DFT (PBEsol) gives Ge₂NPO [Cc] (biaxial ε∥ = +3.6%, (001) plane) a volume of 17 Å3/atom.

PET-OMAD-S (machine-learned potential) predicts that TiNb4VN6 [Pmm2] (at 4 GPa) has a volume of 10 Å3/atom.

DFT (PBE) predicts that periclase (magnesium oxide) (biaxial ε∥ = -1.2%, (111) plane) has a volume of 9 Å3/atom. When unstrained MgO (Fm-3m) is measured, the volume is 9.35 Å³/atom (300 K, diffraction).

PW91 predicts that 4H-germanium (biaxial ε∥ = -1%, (0001) plane) has a volume of 24 Å3/atom. When unstrained Ge (Fd-3m) is measured, the volume is 22.64 Å³/atom (298 K, diffraction).

PET-OMAD-S (machine-learned potential) gives copper indium telluride [R3m] (biaxial ε∥ = -0.8%, (0001) plane) a volume of 29 Å3/atom. Measurements on unstrained CuInTe2 (I-42d) find a volume of 29.33 Å³/atom (diffraction).

PET-OMAD-S (machine-learned potential) predicts that Fe₃NiP₄ [Pm] has a volume of 11 Å3/atom.

vdW-DF-cx predicts that tungsten mononitride [F-43m] has a volume of 12 Å3/atom. Measurements on WN (P-6m2) find a volume of 10.23 Å³/atom (diffraction).

SevenNet-l3i5 (machine-learned potential) predicts that Mg2SnO3 [Immm] has a volume of 12 Å3/atom.

MACE-MPA-0 (machine-learned potential) gives MnFe₂Co [R-3m] (uniaxial strain ε = +2% along [11-20]) a volume of 11 Å3/atom.

SevenNet-0 (machine-learned potential) gives PbSrHf₂O₆ [P4/mmm] a volume of 14 Å3/atom.

PET-OMat-S+D3(BJ) (machine-learned potential) gives m-hafnium oxide a volume of 11 Å3/atom. As measured, it has a volume of 11.53 Å³/atom (diffraction).

DFT (PBE) predicts that Mn3AlC [Pm-3m] (spins ferromagnetic) has a volume of 11 Å3/atom.